DFT-HSE06 gives the (10-10) surface plane of TiCu3Al2 intermetallic (P63/mmc, hexagonal) (7.1 Å film) (remark: doubtful: it includes the strain energy of another functional's geometry) a surface energy γ of 1.90 J m⁻².

DFT-HSE06 gives Mg substituting for In (7-fold site) in Pt3In4 intermetallic (R-3m, rhombohedral) (1 in 16) a substitutional energy of -0.35 eV.

MS2 gives Ta2W2Ru intermetallic (I4/mmm, tetragonal) an average DOS within approximately ±0.4 eV of the Fermi level of 0.719 states/eV per atom.

DFT-PBEsol gives the (110) surface plane of cesium thallium manganese chloride (Cs2TlMnCl6) (Fm-3m, cubic) (14.9 Å film) a mean NN distance of 2.643 angstrom, a distance between the top and bottom atomic planes of the slab of 14.08 angstrom and a shortest interatomic contact of 2.246 angstrom.

rVV10 gives lithium lead niobium oxide (Li11PbNb4O16) (P2, monoclinic) a largest atomic spin magnetic moment of 0.699 μ_B.

r2SCAN+rVV10 predicts that lead oxide (PbO) (P212121, orthorhombic) has a theoretical lowest direct band-gap energy E_dir of 2.304 eV. In the lab, PbO (P4/nmm) shows a smallest direct gap of 2.84 eV (300 K, optical absorption).

DFT-PBEsol gives tantalum nickel sulfide (Ta3NiS6) (P6322, hexagonal) an average DOS within approximately ±0.4 eV of the Fermi level of 0.509 states/eV per atom, a spin polarisation of the electronic states near the Fermi level of 0.32 % and a largest atomic spin magnetic moment of 0.678 μ_B.

r2SCAN+rVV10 predicts that Cs substituting for Rb (5-fold site) in Rb2SiS3 (C2/m, monoclinic) (1 in 12) has a substitutional energy of -0.11 eV.

HSE06+D3 predicts that a sheet of CdBr2 (P63mc) (2 layers) has a valence band maximum below the vacuum level of 8.09 eV.

B1WC predicts that Cl substituting for S (site 2 of 4) in MnSb2S4 (P-1, triclinic) (1 in 16) (remark: not the ground state; doubtful: the moment doesn't fit the electron count, so bands are partly filled on this k-mesh) has a theoretical width of the largest electronic gap close to EF of 1.102 eV, a theoretical HOMO-LUMO energy gap ΔEHL of 0.000 eV, a total spin magnetic moment of the cell of 20 μ_B and a largest atomic spin magnetic moment of 4.433 μ_B. Experiment gives undoped MnSb2S4 (phase not stated) a band gap of 1.0 eV (600 to 750 K, thermal gap, electrical conductivity).

DFT-PBEsol gives YRhPt (C2/m) an average DOS within approximately ±0.4 eV of the Fermi level of 0.741 states/eV per atom.

PET-OMat-S (machine-learned potential) predicts that zirconium ruthenium platinum germanide (Zr4RuPt3Ge4) (Pm, monoclinic) has an isotropic shear modulus μ (Hill approximation) of 73.18 GPa, a polycrystalline Young's modulus (Hill) of 191.3 GPa, a max. Γ phonon freq. (computed cell) of 258.4 cm^-1, a mixing enthalpy with respect to Pnma ZrRuGe and Pnma ZrPtGe of -0.457 meV per atom, a Poisson's ratio (Hill) of 0.307 and a vL (polycrystal) of 4.942 km/s.

DFT (LDA) gives Ta substituting for Ti in TiV5W2 intermetallic (I4/mmm, tetragonal) (1 in 4) an average DOS within approximately ±0.4 eV of the Fermi level of 1.388 states/eV per atom.

DFT-PBEsol gives the (001) surface plane of Ni8InSn2 intermetallic (Immm, orthorhombic) (5.5 Å film) a work function φ of 4.74 eV.

DFT-HSE06 predicts that the (11-20) surface plane of lithium strontium phosphide (LiSrP) (P63/mmc, hexagonal) (4.3 Å film) has an electron affinity (EA) of 1.85 eV.

DFT (LDA) predicts that the (110) surface plane of Pt3Zn2 intermetallic (P4/mmm, tetragonal) (4.0 Å film) has an average DOS within approximately ±0.2 eV of the Fermi level of 0.607 states/eV per atom.